DFT results

PW91 run on Cu3Al2, thin (001)-oriented layer, about 10 Å thick ({103} on the underlying tetragonal axes), with Co for the outermost Al finished: net spin moment = 0.2 μB/atom
DFT-LDA run on MnFe2Ni (P4/mmm) (remark: doubtful) finished: net spin moment = 0.6 μB/atom
GGA-PBE run on MnPtTe2 (10-10) surface (P-3m1), 3.7 Å film finished: net spin moment = 1.2 μB/atom
GGA-PBE run on K4MnZnTe4 (I222) finished: net spin moment = 0.5 μB/atom
RPBE run on Heusler MnNi2Sb (Fm-3m), (110) surface, 4.2 Å film finished: net spin moment = 1.2 μB/atom
PBE+D3(BJ) run on AlVSe2Te2 (Pm), 2D slab, 1 layer finished: net spin moment = 0.1 μB/atom
GGA-PBEsol run on NiIBr, 2D slab finished: net spin moment = 0.7 μB/atom
GGA-PBE run on Ni2Cu3, thin (001)-oriented layer, about 13 Å thick ({110} on the underlying cubic axes), with Co for the outermost Ni (remark: doubtful) finished: net spin moment = 0.4 μB/atom
DFT-LDA run on Fe2Ni3 (100) surface (C2/m), 7.1 Å film finished: net spin moment = 1.4 μB/atom
GGA-PBE run on MnNi2Ge2 (001) surface (Cmcm), 9.9 Å film finished: net spin moment = 0.6 μB/atom
GGA-PBEsol run on VCrF6 (R-3) finished: net spin moment = 0.6 μB/atom
rVV10 run on CuCrBr4 (P2/m) finished: net spin moment = 0.5 μB/atom
r2SCAN meta-GGA run on Cu3Au-type Pt3Mn (111) surface, 4.5 Å film finished: net spin moment = 1.3 μB/atom
DFT-LDA run on manganese phosphorus triselenide (MnPSe3) (C2/m) finished: net spin moment = 0.9 μB/atom
LAK run on ordered TiTa0.5Nb0.5O4 (Immm) finished: net spin moment = 0.2 μB/atom
DFT-LDA run on B20 manganese monosilicide (001) surface (P213), 6.8 Å film finished: net spin moment = 0.9 μB/atom
LDA+U run on MnZnOTe (11-20) surface (P3m1), 3.9 Å film finished: net spin moment = 1.2 μB/atom
GGA-PBEsol run on MnFe2Ni3 (P2/m) finished: net spin moment = 1.5 μB/atom
GGA-PBE run on MnNiAgGa (P4mm), (110) surface, 8.1 Å film finished: net spin moment = 0.9 μB/atom
LDA (VWN) run on MoFeB (P-62m) finished: net spin moment = 0.4 μB/atom
GGA-PBE run on RhCoAl2 (P4/mmm) finished: net spin moment = 0.1 μB/atom
GGA-PBEsol run on europium(II) telluride (EuTe) (Fm-3m), (001) slab, 9.6 Å film finished: net spin moment = 3.5 μB/atom
r2SCAN meta-GGA run on half-Heusler MnNiAs (110) surface, 6.0 Å film finished: net spin moment = 1.3 μB/atom
rev-vdW-DF2 run on FeB-type MnB (Pnma) finished: net spin moment = 0.9 μB/atom [observed: saturation moment per atom 0.93 μB (VSM)]